{"formula": "LaFClI", "sg": "R3m", "case": "under biaxial strain of +1.5% in the (0001) plane", "xc": "TPSSh", "computed bandgap [eV]": 4.09}
{"formula": "PtN2O2", "sg": "R-3m", "case": "3 GPa", "xc": "MS2", "computed bandgap [eV]": 2.07}
{"formula": "Al3GaO6", "sg": "Pc", "case": "+1% uniaxial strain along [010]", "xc": "r²SCAN", "computed bandgap [eV]": 5.24, "observed": "Al3GaO6 (alloy, R-3c): band gap 7.88 eV (film, XPS energy-loss onset)"}
{"formula": "rock salt ZrN", "case": "[001] axis strained by +2.4%, remaining dimensions unchanged", "xc": "r²SCAN", "computed bandgap [eV]": 0.00, "observed": "unstrained ZrN (NaCl type, Fm-3m): band gap 0 eV (a metal, no gap)"}
{"formula": "CuInGeTe3Se", "sg": "P1", "xc": "DD-r2SCANH", "computed bandgap [eV]": 0.95}
{"formula": "LiBaIrH6", "sg": "F-43m", "xc": "TASK", "computed bandgap [eV]": 4.51}
{"formula": "Ta5Si", "sg": "R-3m", "xc": "HSE", "computed bandgap [eV]": 0.00}
{"formula": "RhRu", "sg": "Pm-3m", "xc": "r²SCAN", "computed bandgap [eV]": 0.00}
{"formula": "zinc blende BeSe", "sg": "F-43m", "xc": "r2SCAN+rVV10", "computed bandgap [eV]": 3.05, "observed": "band gap 4.0 eV"}
{"formula": "ScI3", "sg": "R-3", "case": "under biaxial strain of +3% in the (0001) plane", "xc": "DD-RSH-CAM", "computed bandgap [eV]": 4.01}
{"formula": "HfZr2TiO8", "sg": "P-42m", "case": "under biaxial strain of +0.5% in the (100) plane", "xc": "evGW@r2SCAN", "computed bandgap [eV]": 6.17}
{"formula": "YScCu2O2S2", "sg": "P4mm", "xc": "HSE", "computed bandgap [eV]": 2.60}
{"formula": "Sn2GeSi9", "sg": "P3m1", "case": "+2.4% uniaxial strain along [0001], other dimensions held", "xc": "LAK", "computed bandgap [eV]": 0.00}
{"formula": "CuGaW2O6", "sg": "R3", "case": "(0001) plane strained biaxially by +1.6%, remaining dimensions unchanged", "xc": "rev-vdW-DF2", "computed bandgap [eV]": 0.00}
{"formula": "Sr3VO4", "sg": "P2/c", "xc": "r²SCAN", "computed bandgap [eV]": 1.71}
{"formula": "Mg2TeF2", "sg": "I4/mmm", "xc": "HLE17", "computed bandgap [eV]": 0.00}
{"formula": "KGdTe2", "sg": "R-3m", "xc": "r²SCAN", "computed bandgap [eV]": 1.40}
{"formula": "SnSi11", "sg": "P-4m2", "xc": "HSEsol", "computed bandgap [eV]": 0.78}
{"formula": "RbInAsH", "sg": "P3m1", "xc": "MS2", "computed bandgap [eV]": 1.00}
{"formula": "C4F12P2", "sg": "P-1", "xc": "DD-PBE0", "computed bandgap [eV]": 7.55}
{"formula": "ScInCO", "sg": "P6_3mc", "xc": "HSE", "computed bandgap [eV]": 1.74}
{"formula": "ZrPdAuAl", "sg": "Imm2", "xc": "HSE03", "computed bandgap [eV]": 0.00}
{"formula": "Cs2Y2CaMgSe6", "sg": "Amm2", "xc": "r2SCAN0", "computed bandgap [eV]": 4.20}
{"formula": "MgHfAs2", "sg": "C2/m", "xc": "r2SCAN+SOC", "computed bandgap [eV]": 0.00}